Simulation summary

crystal; symmetry; system; measured; functional; remark; result
Al2B2Cr; Imm2, #44; -; -; MACE-MPA-0 (machine-learned potential); "doubtful: it relaxed to a cell whose proportions differ from the given one's by over 8%; without LO-TO splitting"; highest-frequency Γ mode without LO–TO splitting 735 1/cm
Sn3Se2Te; Immm; -; -; WC; without LO-TO splitting; highest-frequency Γ mode without LO–TO splitting 129 1/cm
Mg3Zn3TeS2Se3; P31m; -; -; GGA-PBE; -; heat of formation -1.0 eV atom⁻¹
HfPt2Se6; P-3m1, #164; uniaxially strained by +0.5% along [1-100]; -; vdW-DF; -; DOS near EF (about ±0.2 eV) 0.114 states/eV per atom
Zn3S2Se; P3m1; +4.5% biaxial strain in the (0001) plane; -; GLLB-SC; -; hole eff. mass (directional harmonic avg.) 0.426 m0
ordered Mg0.25Zn0.75O; Amm2, #38; -2.4% uniaxial deformation along [010], cell otherwise fixed; Mg0.25Zn0.75O (alloy, P63mc): band gap 3.83 eV (film, optical absorption); vdW-DF-cx; -; theoretical direct gap Eg,dir 1.319 eV
S3Se3Sn2V; P3m1, #156; uniaxially strained by -2.4% along [1-100]; -; DFT-LDA; -; "DOS near EF (about ±0.2 eV) 0.252 states/eV per atom; spin polarization near the Fermi level 63.67 %; largest single-site spin moment (m_max) 1.089 μB"
ordered In0.25Ga0.75Se0.5S0.5; P3m1, #156; -2.25% biaxial strain parallel to (0001); -; PBE+D3(BJ); -; out-of-plane strain ε⊥ for the (0001) orientation 1.239 %
ordered Hf0.5Zr0.5SSe; -; nanosheet, both in-plane lattice constants changed by -1%; -; GGA-PBE; without LO-TO splitting; highest-frequency Γ mode without LO–TO splitting 307 1/cm
Ag4BClN2; P4/mmm, #123; -; -; GGA-PBEsol; -; lowest zone-centre optic mode frequency (negative when imaginary) 37.02 1/cm
cubic barium zirconium oxide; Pm-3m, #221; uniaxially strained by -0.8% along [110]; -; GGA-PBE; -; me* 0.50 m0
AuIn; P4/mmm, #123; -; -; GGA-PBE; -; "lattice parameter a 3.459 Å; c 3.592 Å; volumetric mass density 12.05 g/cm^3; avg. NN distance rNN 3.034 Å; minimum distance from Au to any other atom 3.034 Å"
BrCNaSr2; P4mm, #99; uniaxially strained by -0.75% along [100]; -; GGA-PBE; -; "DOS near EF (about ±0.2 eV) 0.312 states/eV per atom; energy difference ΔE with respect to the unstrained lattice 0.075 meV/atom; longitudinal stress in uniaxial tension (+) or compression (−) -0.085 GPa"
HfO6Pb2Sn; P4/mmm, #123; -; -; GGA-PBE; doubtful: it includes the strain energy of another functional's geometry; heat of formation -2.0 eV atom⁻¹
Ti2Pt2S7Se; Cm; on the lattice of Sn2Pt2S7Se; -; GGA-PBEsol; -; theoretical direct gap Eg,dir 0.538 eV
ordered Ta0.5Nb0.5C; Ama2, #40; -; -; GGA-PBE; doubtful: it includes the strain energy of another functional's geometry; total energy with respect to the P-6m2-ordered phase 0.389 meV/atom
ordered Mg0.5Zn0.5O; Pmn2_1, #31; -0.8% biaxial strain parallel to (001); -; PET-OMat-S (machine-learned potential); -; volume per atom 12 A^3/atom
Si2TaTi; R-3m, #166; -; -; GGA-PBE; -; Debye temperature derived from elastic moduli 336.9 K
Mg6O5S; P2/m, #10; -; -; GGA-PBEsol; -; volume per atom 11 A^3/atom
c-boron nitride; -; -; volume 5.91 Å³/atom (diffraction); AM05; -; volume per atom 6 A^3/atom
ordered Sn0.25Ge0.75; P-3m1, #164; +1.6% biaxial strain parallel to (0001); -; DFT-LDA; -; "energy difference ΔE with respect to the unstrained lattice 5.656 meV/atom; mean in-plane stress σ∥ (positive = tensile) 2.245 GPa"
alpha-titanium; P6_3/mmc, #194; uniaxially strained by +1.5% along [1-100]; -; WC; -; DOS near EF (about ±0.2 eV) 1.117 states/eV per atom
Bi2Te3 (dibismuth tritelluride); R-3m, #166; +1% biaxial strain parallel to (0001); -; r2SCAN+rVV10; -; "energy difference ΔE with respect to the unstrained lattice 1.392 meV/atom; mean in-plane stress σ∥ (positive = tensile) 0.645 GPa"
Hf2TiS6; -; sheet, +1.5% biaxial strain in its plane; -; TPSS; -; EA 5.5 eV